Simulation summary

Calculations on GaMoO₆Y (P2₁/c) with r²SCAN yield a mean atomic volume of 15.0 Å³ per atom.

With r²SCAN, we obtain for Au₄Cu₂La (I4/mmm) a formation energy from the elements of -0.41 eV per atom.

Calculations on a (121)-oriented surface of lanthanum tantalum oxynitride perovskite (Imma) with r2SCAN+rVV10 yield an ionization energy of 4.90 eV.

With r²SCAN, we obtain for CaLa₃NiPd₁₁ (Fmm2) a compression modulus of 116 GPa.

Calculations on Sb₂Sn₂Te₅ (P3̄m1) with r2SCAN+rVV10 yield a mean atomic volume of 32.3 Å³ per atom.

With r²SCAN, we obtain for a (110)-oriented surface of As₈LiV₇ (C2/m) a workfunction of 4.15 eV.

With r2SCAN+rVV10, we obtain for KNbSe₂ (P2₁/m) a mean atomic volume of 23.0 Å³ per atom. Experimentally, KNbSe2 (P63/mmc) has a volume of 22.34 Å³/atom (diffraction).

With r2SCAN+rVV10, we obtain for MoAu3P2 (Pccm) a formation energy from the elements of -0.01 eV per atom.

Calculations on NbFe2Rh3 (Cmmm) with r²SCAN yield a mean atomic volume of 13.6 Å³ per atom.

With r²SCAN, we obtain for K₈O₉Pb₂ (P1) a compression modulus of 33 GPa.

With r2SCAN+rVV10, we obtain for As₆Re₃Si (I4/mmm) a formation energy from the elements of -0.15 eV per atom.

Calculations on ZnAl2B2ON4 (P21) with r²SCAN yield a mean atomic volume of 9.8 Å³ per atom.

With r2SCAN+U, we obtain for YCoMnF7 (Pna21) a total magnetic moment per atom of 0.00 μB per atom.

With r2SCANh, we obtain for B₆CeH₂₄Sc (Fm3̄) (remark: the magnetic order is undecided) a total magnetic moment per atom of 0.03 μB per atom.

Calculations on Ga₂LaP₃ (P2₁/m) with r2SCAN+rVV10 yield a mean atomic volume of 21.5 Å³ per atom.

With r²SCAN, we obtain for a (101̄7)-oriented surface of Co₄Fe₅Ge (R3̄m) a specific surface energy of 2.48 J m⁻².

With r²SCAN, we obtain for SrMnN2 (P-1) a largest site-resolved magnetic moment of 1.29 μB, a saturation magnetization of 0.00 T and an energetic preference for ferromagnetism over the lowest-lying alternative ordering of -168 meV per magnetic atom.

Calculations on chromium aluminum carbide MAX phase with r²SCAN yield a largest site-resolved magnetic moment of 1.32 μB, a saturation magnetization of 0.00 T, a magnitude of the spin polarization at the Fermi level of 0.00 % and an energetic preference for ferromagnetism over the lowest-lying alternative ordering of -75 meV per magnetic atom.

Calculations on BeP₂N₄ (beryllium phosphorus nitride) (I4̄2d) with HSE yield a mean atomic volume of 8.4 Å³ per atom.

With r2SCAN+rVV10, we obtain for ZrRuS4 (Pnma) (no spin) a calculated E_g (direct) of 0.66 eV.

With r²SCAN, we obtain for AlMn₂Pt₂Si (P2₁/m) a modulus of elasticity in shear of 46 GPa and a Young modulus of 123 GPa.

Calculations on Ni2P2O7 (P-31m) with r2SCAN+U yield a calculated band gap E_g of 4.22 eV.

Calculations on Mg₃P₄W (P6̄m2) with r2SCAN+rVV10 yield a total magnetic moment per atom of 0.00 μB per atom.

With r²SCAN, we obtain for Cu₃O₅Zn₂ (C2/m) a mean atomic volume of 10.0 Å³ per atom.